DFT results

KAl3(SO4)2(OH)6 (R-3m) by LAK => average volume per atom 9 Å^3/atom; vs measured: volume 9.42 Å³/atom (diffraction)
L12 FePt3 (Pm-3m) by revTPSS => average volume per atom 14 Å^3/atom; vs measured: volume 14.42 Å³/atom (diffraction)
Li2MoO3(TeO3) (P21/c), on the r2SCAN structure by QSGW with the vertex => calculated smallest direct band-gap energy E_g,dir 5.86 eV
1T-titanium disulphide by DFT-PBEsol => average volume per atom 18 Å^3/atom; vs measured: volume 19.14 Å³/atom (diffraction)